Computed values

Experimentally, Si (Fd-3m) has a volume of 20.02 Å³/atom (diffraction). When type-VIII clathrate silicon is calculated with PBE, the volume is 22.4 Å³/atom.

We ran PBEsol on ordered AlIn$_{0.5}$Ga$_{0.5}$O$_{3}$ (No. 187) and found that its volume is 10.9 Å³/atom.

As measured, LiNbO3 (R-3) has a = 5.212, c = 14.356 Å (diffraction). As measured, LiNbO3 (trigonal 3m, R3c) has a density of 4.64 g/cm³ (single crystal). When ilmenite-type LN (No. 148) is calculated with PBEsol, the lattice constant a is 5.195 Å, the lattice constant c is 14.17 Å, the density is 4.446 g/cm³, the mean distance to the nearest neighbour is 1.937 Å, the shortest distance from O to its first shell of neighbours is 1.887 Å and the longest distance from O to its first shell of neighbours is 2.239 Å.

We ran r2SCAN on ordered Ga$_{0.5}$Al$_{0.5}$P$_{0.375}$As$_{0.625}$ (No. 6) and found that its calculated band gap is 1.48 eV.

We ran AM05 on L12 Ni$_{3}$Ge (at 6 GPa) and found that its lowest optical phonon at the zone centre (negative if imaginary) is 219.2 cm⁻¹.

When Ga5P2As2Sb (Imm2) is calculated with SevenNet-l3i5+D3(BJ) (machine-learned potential), the energy of formation is -0.28 eV/atom.

In experiments on unstrained ZnGeN2 (orthorhombic, Pna21), the band gap is 3.3 eV. When ZnGeN2 (R3m) (+0.8% biaxial strain in the (0001) plane) is calculated with PBEsol0, the calculated band gap is 1.07 eV.

We ran PET-OMat-S (machine-learned potential) on RuRhGa$_{2}$ (No. 123) and found that its lowest optical phonon at the zone centre (negative if imaginary) is 101.8 cm⁻¹.

When FeB-type YPt (+2.4% uniaxial strain parallel to [001]) is calculated with r2SCAN, the volume is 22.2 Å³/atom.

Experimentally, Li2CaSiO4 (I-42m) has a volume of 10.33 Å³/atom (diffraction). We ran rigid-ion Morse (force field) on Li2CaSiO4 (I-42m) and found that its volume is 10.5 Å³/atom.

We ran PBEsol on Cs$_{4}$MgAs$_{2}$Cl$_{12}$ (No. 166) and found that its lattice constant a is 7.301 Å, its lattice constant c is 35.53 Å, its density is 3.436 g/cm³, its mean distance to the nearest neighbour is 2.649 Å, its shortest distance from As to its first shell of neighbours is 2.324 Å and its longest distance from As to its first shell of neighbours is 2.324 Å.

We ran PBE0 on Cu$_{2}$WS$_{2}$Se$_{2}$ (No. 42) (+1.6% uniaxial strain parallel to [010]) and found that its calculated band gap is 2.60 eV.

We ran rev-vdW-DF2 on TlAl$_{2}$CAs (No. 99) (remark: doubtful) and found that its density of states within about 0.2 eV of the Fermi level is 0.099 states/eV per atom.

When B20 cobalt monosilicide (-1.5% uniaxial strain parallel to [110]) is calculated with PBEsol (remark: doubtful), the uniaxial stress, positive in tension is -5.011 GPa.

We ran LDA on Ga$_{3}$Al$_{5}$N$_{3}$As$_{5}$ (No. 8) (remark: doubtful: it includes the strain energy of another functional's geometry) and found that its energy of formation is -0.52 eV/atom.

We ran PBE on LaLuAl2O6 (I-42m) (remark: doubtful: it includes the strain energy of another functional's geometry) and found that its energy of formation is -3.20 eV/atom.

We ran PET-MAD-S 1.6 (machine-learned potential) on In4Ga2P3Sb3 (P3m1) and found that its shear modulus (Hill average) is 25.17 GPa, its Young's modulus (Hill average) is 64.96 GPa, its elastic constant C11 is 82.43 GPa, its elastic constant C12 is 32.06 GPa, its elastic constant C13 is 32.44 GPa and its elastic constant C33 is 110.6 GPa.

When CaAl$_{2}$HfO$_{6}$ (No. 155) is calculated with LDA, the energy of formation is -3.54 eV/atom.

When Sn$_{2}$CSi$_{5}$ (No. 35) (-2.25% uniaxial strain parallel to [010]) is calculated with PBE, the volume is 20.6 Å³/atom.

When LiAl$_{5}$S$_{8}$ (No. 216) is calculated with AM05, the volume is 18.0 Å³/atom.

We ran PBE on YBi$_{2}$O$_{4}$Cl (No. 123) (+0.75% uniaxial strain parallel to [001]) and found that its lowest optical phonon at the zone centre (negative if imaginary) is 52.59 cm⁻¹, its mean electronic relative permittivity is 5.455 and its long-wavelength refractive index (mean over directions) is 2.336.

We ran HSE06@PBE on Ge3Si3N8 (C2) (-3% uniaxial strain along [001]) and found that its calculated band gap is 4.29 eV.

When InGaAlP$_{3}$ (No. 44) is calculated with SCAN, the calculated band gap is 1.82 eV.

We ran PBEsol on ordered AgCl$_{0.8}$Br$_{0.2}$ (No. 12) ((001) biaxial strain, ε$_{∥}$ = +3%, ε$_{⊥}$ = 0) and found that its energy relative to the unstrained cell is 11.71 meV/atom and its mean in-plane stress, positive in tension is 2.879 GPa.